First-principles data

Within r2SCAN, KVWO6 (Cc, #9) is found to have an E_form of -2.44 eV atom⁻¹. Within r2SCAN, NiZnAl4 (P4/mmm, #123) is found to have an atomic volume of 16.0 Å³/atom. A (310)-oriented surface of Y3MgN (Pm-3m, #221) was studied in r2SCAN, where its specific surface energy equals 1.27 J/m2. Within r2SCAN, CoBO3 (P-31c, #163) is found to have a bulk modulus K of 238 GPa. antiperovskite Co3CuN was studied in OFR2, where its crystallographic density Dx equals 8.32 g/cm3 and its density of states at the Fermi energy equals 0.64 per eV per atom. Within HSE06, with r²SCAN's spin-orbit correction, MgGa2Se4 (R-3m, #166) (wavelength: 850, thickness: 1000, diameter: 20, bias: 1, gap: HSE06, bands: hse06) is found to have a calculated photodiode band gap of 1.13 eV. PdBe4Al (F-43m, #216) was studied in r2SCAN, where its E_form equals -0.37 eV atom⁻¹. HfTaN2 (P63/mmc) was studied in G₀W₀@r²SCAN, where its hot-electron lifetime at 2 eV (G0W0) equals 7.0 fs, its electron inelastic mean free path λ at 2 eV in the G0W0 approximation equals 3.6 nm, its electron inelastic mean free path λ at 5 eV in the G0W0 approximation equals 0.5 nm, its hot-hole lifetime at 2 eV (G0W0) equals 11.7 fs and its hole IMFP at 2 eV (G0W0) equals 5.5 nm. Within r2SCAN, Mo4Al3Ge5 (P1, #1) is found to have a magnetic moment per atom of 0.00 Bohr magnetons per atom. Within G₀W₀@r²SCAN, Sn2As (P-3m1) is found to have a hot-electron lifetime at 2 eV (G0W0) of 9.2 fs, an electron inelastic mean free path λ at 2 eV in the G0W0 approximation of 14.3 nm, an electron inelastic mean free path λ at 5 eV in the G0W0 approximation of 3.6 nm, a hot-hole lifetime at 2 eV (G0W0) of 9.4 fs and a hole IMFP at 2 eV (G0W0) of 8.0 nm. SrCo2Al9 (Cmc2_1, #36) was studied in r2SCAN, where its crystallographic density Dx equals 3.70 g/cm3, its decomposition energy (negative if stable) equals 197 meV per atom, its cohesive energy per atom equals 3.83 eV atom⁻¹ and its density of states at the Fermi energy equals 0.43 per eV per atom. When SrCo2Al9 (P6/mmm) is measured, the density is 3.49 g/cm³ (single crystal, measured density). Cu (Fm-3m, #225) was studied in isotropic Eliashberg theory in r²SCAN, where its isotropic Eliashberg Tc (r2SCAN, SOC-corrected where applicable) equals 0.0 K. TiPd3 (P63/mmc) was studied in PBEsol, where its atomic volume equals 14.5 Å³/atom. Experimentally, TiPd3 (Pm-3m) has a volume of 13.94 Å³/atom (diffraction). Within r2SCAN, Cu3BS4 (I-42m) is found to have a crystallographic density Dx of 4.37 g/cm3, a decomposition energy (negative if stable) of -18 meV per atom, a cohesive energy per atom of 4.10 eV atom⁻¹ and a density of states at the Fermi energy of 0.59 per eV per atom. monazite-type CaSO4 was studied in r²SCAN+rVV10, harmonic, where its ω_min at cell-doubling q-points (r2SCAN, negative if imaginary) equals 63 cm^-1, its max. phonon frequency at q = 0 (r2SCAN, without NAC) equals 1185 cm^-1, its r2SCAN frequency of the lowest optical mode at Γ (negative values denote imaginary frequencies) equals 86 cm^-1, its mean vibrational frequency from the r²SCAN functional equals 493 cm^-1, its DFT-r2SCAN zero point energy equals 91.6 meV per atom and its upper-to-lower edge frequency ratio of the lowest phonon band gap (r2SCAN, 1 if no gap) equals 1.22. Experiment gives CaSO4 (Cmcm) a highest zone-centre phonon of 1160 cm⁻¹ (Raman). Ni3PdO8 (R-3m, #166) was studied in HSE06, where its calculated band-gap energy equals 2.74 eV. Within r2SCAN, Y2BiS (R-3m, #166) is found to have a crystallographic density Dx of 6.68 g/cm3, a decomposition energy (negative if stable) of 81 meV per atom, a cohesive energy per atom of 4.98 eV atom⁻¹ and a density of states at the Fermi energy of 0.42 per eV per atom. Within r²SCAN+rVV10, NaSn2S4 (Fd-3m) is found to have a charge-current spin polarization Pj (majority spin positive) of 0.00 %, a r.m.s. velocity on the Fermi surface of 3.93 10⁵ m/s, a smallest principal value of the plasma frequency tensor of 2.88 eV, a resistivity × mean free path (ρλ) of 24.2 10⁻¹⁶ Ω m², a ρ × λ (best axis) of 24.2 10⁻¹⁶ Ω m² and a ρλ figure of merit along the least favorable axis of 24.2 10⁻¹⁶ Ω m². ordered LiCu2Ge0.5Si0.5 (P4/mmm, #123) was studied in r²SCAN, from the optical spectrum, where its Drude plasma frequency equals 7.49 eV. GaTe (P-3m1) was studied in HSE06, where its calculated band-gap energy equals 0.99 eV. In experiments on GaTe (monoclinic, C2/m), the band gap is 1.7 eV. Within r2SCAN, a (102)-oriented surface of Zn2AuGaTe4 (I-42m, #121) is found to have an ionization potential (IP) of 5.22 eV. Sr2PtIn2As3 (P-6m2, #187) was studied in r²SCAN+rVV10, where its atomic volume equals 26.4 Å³/atom. Within r²SCAN+rVV10, Lu2O2S (P-3m1) is found to have an atomic volume of 15.2 Å³/atom. InGa2Se3S (Cc) was studied in r²SCAN+rVV10, where its magnetic moment per atom equals 0.00 Bohr magnetons per atom.